Pt3S2Se4 [P3m1] by r2SCAN+D3(BJ)-ATM (remark: doubtful: it relaxed to a cell whose proportions differ from the given one's by over 8%) => volume 20.6 A^3/atom
hcp Co [P63/mmc], at 15 GPa by PBEsol => relative volume change -5.202 %
NaReO$_{4}$ [I4$_{1}$/amd, tetragonal] by vdW-DF => elastic stiffness c44 10.53 GPa
hcp Ta [P6$_{3}$/mmc, hexagonal] by EAM (force field) (remark: doubtful: it relaxed to a cell whose proportions differ from the given one's by over 8%) => volume 17.7 A^3/atom; vs measured: Ta (P-421m): volume = 18.41 Å³/atom (diffraction)
Rb2SnBr3I3 [Fmm2] by PBE => volume 42.1 A^3/atom
InLi7O4 [C2/m] by MACE-MPA-0 (machine-learned potential) => E$_{f}$ -1.48 eV per atom
Pb$_{4}$C$_{3}$Ge [P$\bar{4}$m2, tetragonal], (001)-plane biaxial strain: +1.5% by revPBE+D3(BJ) => average in-plane normal stress (+ tensile, − compressive) 1.121 GPa
Al$_{6}$PAs$_{5}$ [Cm, monoclinic] by PET-MAD-S 1.6 (machine-learned potential) (remark: without LO-TO splitting) => maximum zone-center phonon frequency (no LO-TO splitting) 415 1/cm
Cd3MgTe2Se2 [Pm] by PBEsol => E$_{f}$ -0.57 eV per atom
Co$_{4}$PtGe [P$\bar{6}$m2, hexagonal] by LAK => net magnetic moment μ 1.22 μ_B/atom
Ag$_{2}$GaAlS$_{4}$ [I$\bar{4}$, tetragonal] by r2SCAN (remark: doubtful: it includes the strain energy of another functional's geometry) => E$_{f}$ -0.78 eV per atom
ZrGeO$_{4}$ [I4$_{1}$/a, tetragonal] by HSE06@PBE => calculated smallest valence-to-conduction band gap at the same k-point 5.839 eV
ordered NbAs$_{0.5}$P$_{0.5}$ [Pc, monoclinic] by PBEsol => density of states within about 0.4 eV of the Fermi energy 0.262 states/eV per atom, energy relative to the ordered Cc structure 13.17 meV atom⁻¹
YGaAlN3 [Cm], +3% uniaxial strain along [100], other dimensions held by PBE (remark: without LO-TO splitting) => maximum zone-center phonon frequency (no LO-TO splitting) 654 1/cm
galena (PbS) [Fm-3m] by rev-vdW-DF2 => volume 26.6 A^3/atom; vs measured: volume = 25.86 Å³/atom (120 K, diffraction)
Sb$_{3}$AgSn [Cm, monoclinic], in the In$_{3}$AgSn lattice by PBE => density of states within about 0.2 eV of the Fermi energy 0.556 states/eV per atom
YGa2 [P6/mmm] by LDA => D(E$_{F}$) 0.416 states/eV per atom, Fermi velocity averaged over the Fermi surface 6.309 10⁵ m/s
SrSi$_{2}$ [P4$_{1}$32, cubic] by MACE-MPA-0 (machine-learned potential) => volume 23.3 A^3/atom; vs measured: volume = 23.04 Å³/atom (diffraction)
Sb$_{2}$S$_{3}$, nanosheet by PW91 => calculated band gap E$_{g}$ 1.22 eV
ZrSiO$_{4}$ [P2, monoclinic] by PBEsol => Debye temperature from elastic wave velocities 257.1 K; vs measured: ZrSiO4 (I41/amd): Debye temperature = 718 K (single crystal, from elastic constants, mean sound speed from measured single-crystal elastic constants)
LiC [Immm, orthorhombic], (001)-plane biaxial strain: -2% by MACE-MPA-0 (machine-learned potential) => min. optical phonon freq. at Γ (imag. as negative) 247.7 1/cm
W$_{2}$AuAl$_{5}$ [P4/mmm, tetragonal], under 5 GPa pressure by PBE => density of states within about 0.2 eV of the Fermi energy 0.201 states/eV per atom
TiW$_{2}$ [Cmmm, orthorhombic] by r2SCAN+rVV10 => calculated band gap E$_{g}$ 0.00 eV
ScNbGe$_{2}$ [Pmn2$_{1}$, orthorhombic], (100)-plane biaxial strain: +0.75% by PBE (remark: doubtful) => density of states within about 0.2 eV of the Fermi energy 0.279 states/eV per atom